Calculated properties

We ran vdW-DF3-opt1 on hexagonal ZrNi$_2$Al (P6$_3$/mmc, no. 194) and found that its volume per atom is 14.3 Å³ per atom. When 4H-SnS2 (P63mc) is calculated with PET-OMAD-S+D3(BJ) (machine-learned potential), the volume per atom is 21.1 Å³ per atom. We ran r2SCAN on SnGe8Si3 (P3m1) and found that its volume per atom is 23.0 Å³ per atom. When trigonal BeZn$_5$O$_6$ (P31m, no. 157) is calculated with PET-OMat-S (machine-learned potential), the volume per atom is 11.3 Å³ per atom. When hexagonal Na$_3$Ba$_3$P$_2$Sb (P$\bar{6}$2m, no. 189) is calculated with r2SCAN, the volume per atom is 30.5 Å³ per atom. We ran WC on rhombohedral In$_3$Al$_2$P$_4$Bi (R3m, no. 160) and found that its volume per atom is 26.0 Å³ per atom. We ran HSE06 on tetragonal IrPt$_4$ (I4/m, no. 87) (+1% uniaxial strain along [110]) and found that its volume per atom is 14.9 Å³ per atom. When orthorhombic NbZr$_3$CN$_3$ (Pmm2, no. 25) is calculated with r2SCAN, the volume per atom is 11.9 Å³ per atom. We ran r2SCAN on tetragonal BeCdO$_2$ (I$\bar{4}$2d, no. 122) and found that its volume per atom is 10.4 Å³ per atom. When NbS (P-6m2) is calculated with SCAN, the volume per atom is 15.8 Å³ per atom. As measured, NbS (P-6m2) has a volume of 15.55 Å³/atom (diffraction). We ran PBEsol on hexagonal Ti (P6/mmm, no. 191) and found that its volume per atom is 16.5 Å³ per atom. When Ti (P63/mmc) is measured, the volume is 17.66 Å³/atom (diffraction). When rhombohedral ordered Cd$_{0.6}$Mg$_{0.4}$S$_{0.6}$Se$_{0.4}$ (R3m, no. 160) is calculated with r2SCAN, the volume per atom is 25.7 Å³ per atom. When orthorhombic CoCuAl$_2$ (Pmc2$_1$, no. 26) is calculated with optPBE-vdW, the volume per atom is 12.9 Å³ per atom. When ilmenite-type LiNbO$_3$ (R$\bar{3}$, no. 148) is calculated with HSE06, the volume per atom is 11.1 Å³ per atom. In experiments on LiNbO3 (R-3), the volume is 11.26 Å³/atom (diffraction). We ran SevenNet-0 (machine-learned potential) on rhombohedral ScBiSbInO$_6$ (R3, no. 146) (at 8 GPa) and found that its volume per atom is 13.2 Å³ per atom. When hexagonal RbCd$_5$ (P6/mmm, no. 191) is calculated with r2SCAN, the volume per atom is 27.4 Å³ per atom.